{"formula": "TiTaC2", "sg": "R-3m", "xc": "SevenNet-l3i5 (machine-learned potential)", "volume [Å³ per atom]": 10.7}
{"formula": "Na2S", "sg": "P6_3/mmc, hexagonal", "xc": "SevenNet-0 (machine-learned potential)", "volume [Å³ per atom]": 20.7, "experiment": "Na2S (Fm-3m): volume 23.39 Å³/atom (diffraction)"}
{"formula": "rutile SnO2", "sg": "P4_2/mnm, tetragonal", "xc": "GGA-PBEsol", "volume [Å³ per atom]": 12.2, "experiment": "volume 11.92 Å³/atom (diffraction)"}
{"formula": "Nb3WO8", "sg": "Cmmm, orthorhombic", "xc": "PET-OMat-S (machine-learned potential)", "volume [Å³ per atom]": 12.4}
{"formula": "LiCr3O8", "sg": "Pnnm, orthorhombic", "xc": "GGA-PBEsol", "remark": "not the ground state", "volume [Å³ per atom]": 11.5}
{"formula": "Ge2SnMgO4", "sg": "P4mm, tetragonal", "case": "under 6 GPa pressure", "xc": "rVV10", "volume [Å³ per atom]": 14.0}
{"formula": "Ag3Cu3Al2", "sg": "R-3m", "xc": "GGA-PBE", "volume [Å³ per atom]": 15.0}
{"formula": "ordered W0.5Mo0.5O3", "sg": "P4mm, tetragonal", "xc": "vdW-DF-cx", "volume [Å³ per atom]": 14.1}
{"formula": "ordered RuGe0.25Si0.75", "sg": "R3, rhombohedral", "xc": "MACE-MPA-0 (machine-learned potential)", "volume [Å³ per atom]": 13.6}
{"formula": "TiO2", "sg": "P6_422, hexagonal", "xc": "Buckingham (force field)", "volume [Å³ per atom]": 21.4, "experiment": "TiO2 (P42/mnm): volume 10.39 Å³/atom (300 K, diffraction)"}
{"formula": "Sr4Nb2O9", "sg": "P-3m1, trigonal", "xc": "GGA-PBE", "volume [Å³ per atom]": 15.7}
{"formula": "MnPtNi6", "sg": "P4/mmm, tetragonal", "xc": "DFT-LDA", "remark": "doubtful", "volume [Å³ per atom]": 10.9}
{"formula": "LaFe2Ge2", "sg": "I4/mmm, tetragonal", "xc": "r²SCAN", "volume [Å³ per atom]": 17.1}
{"formula": "W4MoCAs4", "sg": "P3m1, trigonal", "case": "biaxially strained by -2.25% in the (11-20) plane", "xc": "r²SCAN", "volume [Å³ per atom]": 14.6}
{"formula": "Fe6CoPt", "sg": "P4/mmm, tetragonal", "case": "-2% axial strain in the [110] direction", "xc": "GGA-PBE", "volume [Å³ per atom]": 12.3}
{"formula": "HgBr", "sg": "I4/mmm, tetragonal", "case": "-0.8% axial strain in the [100] direction", "xc": "MACE-MPA-0+D3(BJ) (machine-learned potential)", "volume [Å³ per atom]": 31.5, "experiment": "unstrained HgBr (I4/mmm): volume 30.00 Å³/atom (diffraction)"}
{"formula": "cubic GaSb", "xc": "r²SCAN", "volume [Å³ per atom]": 28.8}
{"formula": "B2 W0.5Mo0.5", "case": "under 6 GPa pressure", "xc": "GGA-PBEsol", "volume [Å³ per atom]": 15.2}
{"formula": "B2 YZn", "xc": "GGA-PBE", "volume [Å³ per atom]": 22.9, "experiment": "volume 22.56 Å³/atom (diffraction)"}
{"formula": "ordered Mg0.5Zn0.5O", "sg": "P3m1, trigonal", "case": "-0.75% axial strain in the [11-20] direction", "xc": "PET-OMAD-S (machine-learned potential)", "volume [Å³ per atom]": 11.8}
{"formula": "GaAlO3", "sg": "R3m, rhombohedral", "case": "biaxially strained by -1% in the (0001) plane", "xc": "GGA-PBEsol", "volume [Å³ per atom]": 9.6}
{"formula": "LaBiAl2O6", "sg": "I-42m, tetragonal", "xc": "r²SCAN", "volume [Å³ per atom]": 10.8}
{"formula": "B2CS", "sg": "R3m, rhombohedral", "case": "biaxially strained by +1.2% in the (11-20) plane", "xc": "GGA-PBEsol", "volume [Å³ per atom]": 9.1}
{"formula": "La2RuAlO6", "sg": "P4/mmm", "case": "at 3 GPa", "xc": "GGA-PBEsol", "volume [Å³ per atom]": 11.3}